Calculated properties

| Crystal | Symmetry | System | measured | Theory | Remark | Result |
|---|---|---|---|---|---|---|
| MgCd2ZnS4 | R3m | - | - | PBEsol | - | electron effective mass m* 0.16 m₀ |
| AuIn2 | I4/mcm | - | AuIn2 (Fm-3m): volume = 22.91 Å³/atom (diffraction) | r2SCAN | - | V/N 22.2 Å3/atom |
| Hf3Si4C7 | R3m | - | - | HSE06 | - | calculated bandgap 1.62 eV |
| NaS2F2 | C2/m | - | - | r2SCAN | - | ΔHf -1.38 eV per atom |
| V3As | Pm-3n | on the lattice of V3P | unstrained V3As (A15, Pm-3n): band gap = 0 eV (a metal, no gap) | MS1 | - | calculated bandgap 0.00 eV |
| Na2LiO3 | Cm | - | - | PBEsol | doubtful | harmonic average of the effective mass of holes over crystal directions 5.902 m₀ |
| Ga3InAs2Sb2 | Pmm2 | - | - | r2SCAN | - | lowest zone-center optical phonon frequency (negative if imaginary) 44.58 cm^-1 |
| YAuSe2 | R-3m | on the lattice of YAuS2 | - | HSE06 | - | calculated bandgap 2.18 eV |